Simulation summary

* YCl3 [Pm-3m]: DFT-LDA cell volume per atom 34.0 A^3/atom; vs measured: YCl3 (C2/m): volume = 31.05 Å³/atom (diffraction)
* rhombohedral Lu$_6$AlGaO$_{12}$ [#148]: HSE06@PBE theoretical bandgap energy 6.06 eV
* Ga2Al3As5 [Cm], (11-20) surface, 6.0 Å film: PET-MAD-S 1.6 (machine-learned potential) surface energy σ 0.83 J/m²
* Co, (111)-oriented film, ≈8 Å thick, Co → Ni substitution at the outermost Co sites: DFT-LDA electronic DOS in a window of about ±0.2 eV centered on the Fermi energy 1.448 states/eV per atom, electron spin polarization in an energy window around E$_F$ -76.48 %, largest local magnetic moment (spin contribution) 1.675 Bohr magnetons
* monoclinic NiRhAs$_2$Se$_6$ [#5]: rev-vdW-DF2 cell volume per atom 21.8 A^3/atom
* tetragonal YCo$_2$Ge$_2$ [#139]: MACE-MPA-0 (machine-learned potential) E$_f$ -0.62 eV per atom
* rutile SnO$_2$, (0 0 1)-oriented surface, 8.0 Å slab: HSE06@PBE electron affinity (EA) 5.70 eV; vs measured: SnO2 (P42/mnm): electron affinity = 4.45 eV
* trigonal NaLiAl$_2$S$_4$ [#156], (11$\bar{2}$0)-oriented surface, 5.8 Å slab: PET-MAD-S 1.6 (machine-learned potential) surface energy σ 0.26 J/m²
* orthorhombic Ta$_2$O$_5$ [#59], point defect Cl$_{O}$ (site 3 of 3), 5% Cl-doped: GGA-PBEsol (remark: doubtful) total spin moment m$_s$ of the cell 0.203 Bohr magnetons, largest local magnetic moment (spin contribution) 0.027 Bohr magnetons
* rhombohedral PbCdTe$_2$ [#166]: GGA-PBEsol cell volume per atom 30.1 A^3/atom
* ilmenite-type ZnTiO3 [R-3], Bi substituting for Ti, 1 in 8: r2SCAN meta-GGA theoretical max. energy gap near E$_F$ 1.553 eV, theoretical energy gap between occupied and unoccupied states 0.333 eV; vs measured: undoped ZnTiO3 (R-3): band gap = 3.1 eV
* CdZn5Te6 [P1], I substituting for Te (site 2 of 6), 1 in 12: r2SCAN meta-GGA cell length a 4.401 angstrom, b-axis length 7.681 angstrom, lattice parameter c 11.65 angstrom, mean distance between the dopant and its 4 nearest neighbours 2.893 angstrom, volume change per atom 2.408 %